HfTiZr₂O₈ [P4̄2m, No. 111]
functional: GW (G0W0@PBE)
calculated direct band gap: 5.197 eV

cobalt trichloride (CoCl₃) [P3₂12, No. 153]
functional: rVV10
average nearest-neighbour interatomic distance: 2.270 angstrom
cell parameter a: 5.794 angstrom
average distance from the Co site to its 6 nearest neighbors: 2.270 angstrom

wurtzite gallium(III) antimonide
functional: PBEsol
remark: without LO-TO splitting
top zone-centre optical mode: 221 cm-1
expt.: GaSb (F-43m): highest zone-centre phonon = 226 cm⁻¹ (by Raman scattering, on a bulk sample)

HgIn [R3̄m, No. 166], biaxial ε_∥ = -1.5%, (0001) plane
functional: PET-OMAD-S (machine-learned potential)
energy relative to the unstrained structure: 1.545 meV per atom
average in-plane stress (tensile positive): -0.722 GPa

TaNb₄N₅ [P6̄m2, No. 187]
functional: LDA
remark: doubtful: it includes the strain energy of another functional's geometry
E_f: -1.56 eV/atom

FeCoNi₂ [Pmma, No. 51], biaxial ε_∥ = +1.6%, (001) plane
functional: PBEsol
longest Co bond length in the first coordination shell: 2.499 angstrom
(001) out-of-plane strain: -0.988 %

caesium aluminate (CsAlO₂) [Fd3̄m, No. 227]
functional: HSE06@PBE
calculated E_g: 5.96 eV

CoAgP₄ [P2₁/c, No. 14]
functional: PBE
atomic volume: 15.2 Å³ per atom

Sn2SeTe, sheet
functional: HSE06
remark: doubtful
calculated E_g: 0.97 eV

CePbCuO₄ [I4mm, No. 107]
functional: SevenNet-0 (machine-learned potential)
lowest optical-branch frequency at the BZ center (negative for an imaginary mode): 60.54 cm-1

4H-carborundum [P6₃mc, No. 186], biaxial ε_∥ = +0.5%, (101̄0) plane
functional: Tersoff (force field)
energy relative to the unstrained structure: 0.898 meV per atom
average in-plane stress (tensile positive): 2.826 GPa

Cr4CdSb3O12 [Im-3]
functional: PBE+U
atomic volume: 11.7 Å³ per atom

TiTaCN [P4/mmm, No. 123]
functional: LAK
average DOS within approximately ±0.2 eV of the Fermi level: 0.338 states/eV per atom
Fermi velocity averaged over the Fermi surface: 8.248 10⁵ m/s

rutile titania [P4₂/mnm, No. 136]
functional: PBEsol
cell parameter a: 4.591 angstrom
lattice constant c: 2.939 angstrom
D_calc: 4.281 g cm⁻³
average nearest-neighbour interatomic distance: 1.942 angstrom
shortest O–neighbor distance in the first coordination shell: 1.942 angstrom
longest O bond length in the first coordination shell: 1.977 angstrom
expt.: a = 4.594, c = 2.958 Å (rutile, 298 K), density = 4.25 g/cm³ (rutile)

B2 PtTi [Pm3̄m, No. 221]
functional: PBEsol
atomic volume: 15.5 Å³ per atom
expt.: volume = 16.26 Å³/atom (diffraction)

MnSiCO [Cm, No. 8], biaxial ε_∥ = +1.5%, (001) plane
functional: revTPSS
hole effective mass (harmonic mean over directions): 1.175 m_e
max. atomic spin moment m_s: 4.186 μB